Task: estimate the PBE result for BrCl$_2$K$_3$ (space group P-3m1).
Answer: theoretical density 2.480 g/cm^3, average nearest-neighbor distance ⟨d$_{NN}$⟩ 3.332 Å, cell parameter a 5.470 Å, lattice parameter c 6.927 Å and average K-site bond length (first coordination sphere) 3.574 Å

Q: What does PBEsol give for NaHgAs3O6 (space group R3)?
A: The theoretical density is 4.390 g/cm^3, the average nearest-neighbor distance ⟨d$_{NN}$⟩ is 1.849 Å, the cell parameter a is 9.764 Å, the lattice parameter c is 7.482 Å and the average nearest-neighbor distance at the 9-coordinate Na site is 2.967 Å.

Q: What does PBE give for L12 TaCo3 (space group Pm-3m)?
A: The theoretical density is 12.38 g/cm^3, the average nearest-neighbor distance ⟨d$_{NN}$⟩ is 2.569 Å, the cell parameter a is 3.633 Å and the average nearest-neighbor distance at the 12-coordinate Co site is 2.569 Å.
In the lab, TaCo3 (Pm-3m) shows a density of 12.25 g/cm³ (α, Cu3Au type, X-ray density, metastable phase, X-ray diffraction) and a = 3.67 Å (diffraction).

Q: What does PBEsol give for AgS (space group C2/c)?
A: The theoretical density is 6.107 g/cm^3, the average nearest-neighbor distance ⟨d$_{NN}$⟩ is 2.412 Å, the cell parameter a is 6.048 Å, the b is 4.238 Å, the lattice parameter c is 6.199 Å and the angle between the a and c axes of the conventional cell is 106.7 deg.

Q: What does rev-vdW-DF2 give for Ca$_3$Cl$_8$Sn (space group P3m1)?
A: The theoretical density is 2.584 g/cm^3, the average nearest-neighbor distance ⟨d$_{NN}$⟩ is 2.777 Å, the cell parameter a is 4.115 Å, the lattice parameter c is 22.90 Å and the average nearest-neighbor distance at the 3-coordinate Cl site is 2.778 Å.

Q: What does PBE+D3(BJ) give for Al$_4$SSe$_3$ (space group P3m1)?
A: The theoretical density is 3.297 g/cm^3, the average nearest-neighbor distance ⟨d$_{NN}$⟩ is 2.418 Å, the cell parameter a is 3.684 Å, the lattice parameter c is 32.30 Å and the average nearest-neighbor distance at the 4-coordinate Al site is 2.454 Å.

Task: estimate the PBE result for NbO$_6$Sn$_2$ (space group P-3m1).
Answer: theoretical density 6.963 g/cm^3, average nearest-neighbor distance ⟨d$_{NN}$⟩ 2.161 Å, cell parameter a 3.576 Å, lattice parameter c 9.180 Å and average nearest-neighbor distance at the 8-coordinate Sn site 2.268 Å

Q: What does PBE give for rhombohedral germanium selenide (space group R3m)?
A: The theoretical density is 5.317 g/cm^3, the average nearest-neighbor distance ⟨d$_{NN}$⟩ is 2.671 Å, the cell parameter a is 3.973 Å, the lattice parameter c is 10.39 Å and the average nearest-neighbor distance at the 3-coordinate Se site is 2.671 Å.
As measured, it has c = 10.01 Å (powder XRD). As measured, GeSe (Pnma) has a density of 5.6 g/cm³.

Q: What does rev-vdW-DF2 give for Al$_2$B$_3$N$_4$Sb (space group Cm) (4.5 GPa)?
A: The theoretical density is 3.904 g/cm^3, the average nearest-neighbor distance ⟨d$_{NN}$⟩ is 1.600 Å and the average nearest-neighbor distance at the 2-coordinate Sb site is 2.464 Å.

Task: estimate the PBEsol result for Hg4SSeTe2 (space group P3m1).
Answer: theoretical density 7.864 g/cm^3, average nearest-neighbor distance ⟨d$_{NN}$⟩ 2.681 Å, cell parameter a 4.431 Å, lattice parameter c 14.51 Å and average nearest-neighbor distance at the 4-coordinate Hg site 2.720 Å

Q: What does PBE give for cubic barium stannate (+2.4% (110) biaxial strain)?
A: The theoretical density is 6.708 g/cm^3, the average nearest-neighbor distance ⟨d$_{NN}$⟩ is 2.269 Å, the shortest Sn–X distance (X in the first shell) is 2.099 Å, the largest Sn–ligand distance in the first coordination shell is 2.137 Å and the lattice strain perpendicular to the (110) planes is -1.329 %.
Experiment gives unstrained BaSnO3 (cubic, Pm-3m) a density of 7.24 g/cm³ (298 K).

Task: estimate the PBE result for Al4PAs3 (space group I-42m).
Answer: theoretical density 3.306 g/cm^3, average nearest-neighbor distance ⟨d$_{NN}$⟩ 2.429 Å, cell parameter a 5.675 Å, lattice parameter c 11.35 Å and average nearest-neighbor distance at the 4-coordinate Al site 2.457 Å

Q: What does PBE give for Hf$_2$N$_4$Si (space group I-42d)?
A: The theoretical density is 8.336 g/cm^3, the average nearest-neighbor distance ⟨d$_{NN}$⟩ is 1.849 Å, the cell parameter a is 7.281 Å, the lattice parameter c is 6.630 Å and the average nearest-neighbor distance at the 4-coordinate Hf site is 2.129 Å.

Q: What does PBEsol give for CuAgBr2 (space group P-4m2)?
A: The theoretical density is 5.488 g/cm^3, the average nearest-neighbor distance ⟨d$_{NN}$⟩ is 2.484 Å, the cell parameter a is 4.051 Å, the lattice parameter c is 6.107 Å and the average nearest-neighbor distance at the 4-coordinate Br site is 2.541 Å.

Q: What does PBE give for InO$_3$Sc (space group R3c)?
A: The theoretical density is 5.464 g/cm^3, the average nearest-neighbor distance ⟨d$_{NN}$⟩ is 2.095 Å, the cell parameter a is 5.467 Å, the lattice parameter c is 14.64 Å and the average nearest-neighbor distance at the 6-coordinate Sc site is 2.152 Å.

Task: estimate the PBEsol result for Al$_2$MgO$_6$Zr (space group Pmma) (Pmma atomic arrangement with 67% mixed pairs).
Answer: theoretical density 4.651 g/cm^3, average nearest-neighbor distance ⟨d$_{NN}$⟩ 1.912 Å, cell parameter a 7.394 Å, b 5.125 Å and lattice parameter c 5.002 Å

Task: estimate the PBEsol result for B$_4$C$_4$CaMn (space group P4/m).
Answer: theoretical density 3.192 g/cm^3, average nearest-neighbor distance ⟨d$_{NN}$⟩ 1.736 Å, cell parameter a 5.304 Å, lattice parameter c 3.445 Å and average nearest-neighbor distance at the 16-coordinate Mn site 2.647 Å

Task: estimate the PBEsol result for LiFePO4 (space group I-4) (spins alternating (110) planes).
Answer: theoretical density 3.142 g/cm^3 and average nearest-neighbor distance ⟨d$_{NN}$⟩ 1.675 Å
As measured, LiFePO4 (olivine, Pnma) has a density of 3.6 g/cm³ (theoretical (X-ray) density).

Task: estimate the PBEsol result for CCr$_2$N$_3$Ta$_2$ (space group C2/m).
Answer: theoretical density 11.55 g/cm^3, average nearest-neighbor distance ⟨d$_{NN}$⟩ 2.062 Å, cell parameter a 11.60 Å, b 2.885 Å, lattice parameter c 4.896 Å and angle between the a and c axes of the conventional cell 114.1 deg

Task: estimate the PBEsol result for FeIr$_2$Ni (space group P-6m2).
Answer: theoretical density 16.61 g/cm^3, average nearest-neighbor distance ⟨d$_{NN}$⟩ 2.538 Å, cell parameter a 2.658 Å, lattice parameter c 8.150 Å and average nearest-neighbor distance at the 12-coordinate Ir site 2.605 Å

Q: What does PBE give for Hf$_2$MoN$_4$W (space group P4mm)?
A: The theoretical density is 13.15 g/cm^3, the average nearest-neighbor distance ⟨d$_{NN}$⟩ is 2.189 Å, the cell parameter a is 3.099 Å, the lattice parameter c is 9.111 Å and the average nearest-neighbor distance at the 6-coordinate W site is 2.212 Å.

Q: What does PBEsol give for γ-germanium nitride (+0.75% (001) biaxial strain)?
A: The theoretical density is 6.469 g/cm^3, the average nearest-neighbor distance ⟨d$_{NN}$⟩ is 1.928 Å, the shortest N–X distance (X in the first shell) is 1.904 Å, the largest N–ligand distance in the first coordination shell is 2.004 Å and the lattice strain perpendicular to the (001) planes is -0.636 %.
In experiments on unstrained Ge3N4 (γ, spinel, Fd-3m), the density is 6.57 g/cm³.

Task: estimate the PBEsol result for ilmenite-type MnO$_3$Sn.
Answer: theoretical density 6.163 g/cm^3, average nearest-neighbor distance ⟨d$_{NN}$⟩ 2.064 Å, cell parameter a 5.360 Å, lattice parameter c 14.40 Å and average nearest-neighbor distance at the 6-coordinate Sn site 2.098 Å
In the lab, it shows a = 5.359, c = 14.505 Å (diffraction).

Q: What does PBEsol give for AlN$_6$Sc$_5$ (space group P4/mmm)?
A: The theoretical density is 4.306 g/cm^3, the average nearest-neighbor distance ⟨d$_{NN}$⟩ is 2.149 Å, the cell parameter a is 3.134 Å, the lattice parameter c is 13.19 Å and the average nearest-neighbor distance at the 6-coordinate Al site is 2.165 Å.